PBEsol predicts that GaAl3N4 (Cm) (+0.5% biaxial strain in the (001) plane) has a calculated band gap of 3.40 eV. Measurements on Al0.75Ga0.25N (alloy, wurtzite, P63mc) find a band gap of 5.25 eV (film, 300 K, deep-UV photoluminescence).

PBEsol gives Al2PAs (No. 160) (+1% biaxial strain in the (0001) plane) a volume of 22.0 Å³ per atom.

optB88-vdW predicts that a 2D form of TaRe2S5Se has a density of states within about 0.2 eV of the Fermi level of 0.407 states/eV per atom.

r²SCAN predicts that Ag2CuSn (No. 187) (at 4 GPa) has a volume of 17.3 Å³ per atom.

PBEsol predicts that Ta2Nb2CN3 (No. 139) (+1.5% biaxial strain in the (001) plane) has a volume of 10.9 Å³ per atom.

PBE predicts that Si4Ge3Sn (No. 6) (+1.5% biaxial strain in the (100) plane) has a volume of 23.8 Å³ per atom.

MACE-MPA-0+D3(BJ) (machine-learned potential) gives zirconium germanate (No. 119) a bulk modulus of 171 GPa. When ZrGeO4 (I41/a) is measured, the bulk modulus is 238 GPa (high-pressure angle-dispersive powder X-ray diffraction).

r²SCAN predicts that HfTiN2 (P4/mmm) (on the lattice of HfZrN2) has a density of states within about 0.2 eV of the Fermi level of 0.478 states/eV per atom and a mean Fermi velocity of 6.495 10⁵ m/s.

r2SCAN+rVV10 predicts that Th2N2BrCl (No. 11) (-3% biaxial strain in the (001) plane) has a mean electron mass of 0.60 electron masses.

revPBE+D3 gives a 2D form of In3GaSe4 (+1% biaxial strain in its plane) a calculated band gap of 1.64 eV.

LDA gives NbPBr (P-6m2) (-1% biaxial strain in the (0001) plane) a density of states within about 0.4 eV of the Fermi level of 0.663 states/eV per atom.

LDA predicts that SrAl2ZrO6 (No. 121) (remark: doubtful: it includes the strain energy of another functional's geometry) has an energy of formation of -3.41 eV per atom.

PBE predicts that potassium hydride (No. 225) has a volume of 23.1 Å³ per atom. As measured, it has a volume of 23.15 Å³/atom (diffraction).

PBE gives zinc telluride (+3% uniaxial strain along [110], other dimensions held) (remark: doubtful) a mean electronic relative permittivity of 9.358. Measurements on unstrained ZnTe (cubic, F-43m) find an electronic permittivity of 7.3 (300 K).

PBE predicts that CdZn3S4 (No. 8) (at 12 GPa) has a mean electron mass of 0.19 electron masses.

GFN1-xTB (tight binding) predicts that W4SeS7 (No. 8) (-2% biaxial strain in the (100) plane) (remark: doubtful: it relaxed to a cell whose proportions differ from the given one's by over 8%) has a calculated band gap of 1.74 eV.

CHGNet 0.3.0 (machine-learned potential) predicts that L12 TiPt3 has a lowest optical phonon at the zone centre (negative if imaginary) of 56.00 cm⁻¹.

GFN1-xTB (tight binding) predicts that PbGe7 (No. 25) has a lowest optical phonon at the zone centre (negative if imaginary) of 16.83 cm⁻¹.

SevenNet-l3i5+D3(BJ) (machine-learned potential) gives 3R-tungsten disulfide (+2% biaxial strain in the (10-10) plane) an energy relative to the unstrained cell of 4.856 meV/atom and a mean in-plane stress, positive in tension of 2.143 GPa.

PET-OMat-S (machine-learned potential) predicts that Nb2Se5 (No. 139) (at 7.5 GPa) has a volume of 25.4 Å³ per atom.

RPBE gives a 2D form of In2SbF (remark: doubtful) an electron affinity of 3.36 eV.

PET-MAD-S 1.6+D3(BJ) (machine-learned potential) gives AgHF2 (R-3m) (remark: without LO-TO splitting) a top optical phonon of 1480 cm⁻¹.

GW (G0W0@PBEsol) predicts that TlScS2 (P63/mmc) has a calculated band gap of 1.38 eV. When TlScS2 (P63/mmc) is measured, the band gap is 1.51 eV (optical).

r²SCAN predicts that magnesium tin nitride (No. 160) has a lowest optical phonon at the zone centre (negative if imaginary) of 127.0 cm⁻¹.

GW (G0W0@LDA) predicts that copper hydride (No. 186) has a calculated smallest direct gap of 1.819 eV.

optB88-vdW predicts that In2GaAl2P5 (Cm) (+1.5% biaxial strain in the (100) plane) has a hole mass (harmonic mean over directions) of 0.261 m_e.

SevenNet-0 (machine-learned potential) gives Sc3AlO6 (No. 146) a shear modulus (Hill average) of 84.65 GPa, a Young's modulus (Hill average) of 219.8 GPa, an elastic constant C11 of 316.3 GPa, an elastic constant C12 of 149.0 GPa, an elastic constant C13 of 115.9 GPa and an elastic constant C33 of 255.4 GPa.

PBE gives Mn2RhCo5B2 (No. 127) a net moment of 1.24 μB per atom.

PBE predicts that Zr2V3Mn (No. 166) has a calculated band gap of 0.00 eV.

r²SCAN gives InBAsSb (Pmm2) a volume of 22.9 Å³ per atom.

PBE+D3(BJ) predicts that gallium(II) sulfide (No. 166) (+1.2% biaxial strain in the (0001) plane) has a hole mass (harmonic mean over directions) of 0.344 m_e, an energy relative to the unstrained cell of 2.208 meV/atom and a mean in-plane stress, positive in tension of 1.486 GPa.

SevenNet-0 (machine-learned potential) gives Zn2GaAl3O8 (No. 166) (remark: without LO-TO splitting) a top optical phonon of 710 cm⁻¹.